| Compound | Space group | System | Theory | Result | measured |
|---|---|---|---|---|---|
| ZrTi5C4 | P3m1, #156 | - | HSE | density of states within about 0.2 eV of the Fermi level 0.213 states/eV per atom | - |
| GeS2 | I-42d, #122 | +1% biaxial strain in the (100) plane | PBEsol+D3(BJ) | volume 21.8 Å³ per atom | unstrained GeS2 (I-42d): volume = 22.88 Å³/atom (diffraction) |
| Hf2Ti2MoIr3 | I-4m2, #119 | +1% biaxial strain in the (001) plane | r²SCAN | energy relative to the unstrained cell 3.815 meV/atom; mean in-plane stress, positive in tension 4.051 GPa | - |
| Cs3PoF | Pm-3m, #221 | - | r²SCAN | formation energy -1.87 eV per atom | - |